According to r2SCAN, Zn₄SSe₃ [#156] (at 6 GPa) has a softest optical mode frequency at q = 0 (negative if unstable) of 41.14 cm⁻¹.
At the r2SCAN-L level, Ga₂In₃P₄As [#44] shows an effective mass of electrons of 0.07 m_e.
At the HSE06+BSE level, ZnBaOS [#186] shows a refractive index n at 589 nm with electron-hole interaction of 2.395.
At the rev-vdW-DF2 level, Pb2CaSbBr2Cl [P4/mmm] shows a softest optical mode frequency at q = 0 (negative if unstable) of 20.28 cm⁻¹.
At the PBEsol level, Rb2K2BeAs2 [R-3m] shows an effective mass of electrons of 0.25 m_e.
At the r2SCANh level, Al₃BP₂As₂ [#25] shows a computed minimum vertical band gap of 1.496 eV.
According to r2SCAN, orthorhombic Mo₂ZrO₈ has a first-shell Zr bond distance (max.) of 2.115 Å.
According to r2SCAN, BiRbK₂F₆ [#146] (+1% biaxial strain parallel to (112̄0)) has a cell length c of 16.36 Å, a crystal density of 3.875 g cm⁻³, a mean nearest-neighbor separation of 2.385 Å, a minimum first-shell coordination distance d_min of K of 2.606 Å, a first-shell K bond distance (max.) of 2.735 Å and an ε⊥ (normal to the (112̄0) plane) of -0.985 %.
At the r2SCAN-L level, Sc₃LuN₄ [#123] shows a V/N of 11.9 A^3/atom.
According to r2SCAN+rVV10, MoZnInF6 [P312] (remark: doubtful) has an effective mass of electrons of 0.92 m_e.
According to r2SCAN, SnCs₂F₃Br [#107] has a direction-averaged hole mass mh (harmonic mean) of 1.416 m_e.
According to r2SCAN, SnAl₂I₆ [#146] (remark: doubtful: it includes the strain energy of another functional's geometry) has an enthalpy of formation of -0.79 eV per atom.
At the PET-OMAD-S (machine-learned potential) level, Zr3Pt2LiZn3 [P-62m] shows a bulk modulus K of 116 GPa.
At the MACE-MPA-0 (machine-learned potential) level, ThLaN₂I [#11] shows an enthalpy of formation of -1.75 eV per atom.
According to PBEsol, perovskite FeSrO₃ (-1.5% biaxial strain parallel to (110)) has a computed band gap Eg of 0.00 eV. As measured, FeSrO3 (Pm-3m) has a band gap of 0.0 eV (film, ellipsometry).
At the PBEsol level, Zr₂GeSi₂ [#15] shows an enthalpy of formation of -0.70 eV per atom.
At the MACE-MPA-0 (machine-learned potential) level, Ba₃SiS₄O [#160] shows a V/N of 28.4 A^3/atom.
According to r2SCAN, ZnHgS2 [Pmn21] (+1.5% biaxial strain in the (001) plane, other dimensions held) has a strain energy per atom of 4.548 meV per atom and an average in-plane stress (σxx + σyy)/2 (tensile > 0) of 2.106 GPa.
At the vdW-DF-cx level, NiO₂ [#186] ((0001) biaxial strain, ε∥ = +1.5%, ε⊥ = 0) (remark: doubtful: it relaxed to a cell whose proportions differ from the given one's by over 8%; without LO-TO splitting) shows a highest optical phonon frequency at Γ of 638 cm⁻¹.
According to TM, VNbTa₂N₄ [#25] has a V/N of 10.3 A^3/atom.
According to LDA, ZnBaSi₃ [#119] has an enthalpy of formation of -0.26 eV per atom.
According to HSE06, AlMo₂VC₂ [#194] has a computed band gap Eg of 0.00 eV.
According to r2SCAN+rVV10, AlCd₈ [#139] has a density of states within about 0.2 eV of the Fermi energy of 0.309 states/eV per atom.
According to PBEsol, Hf2N [R-3m] (remark: doubtful) has an in-plane Drude plasma frequency of 4.624 eV.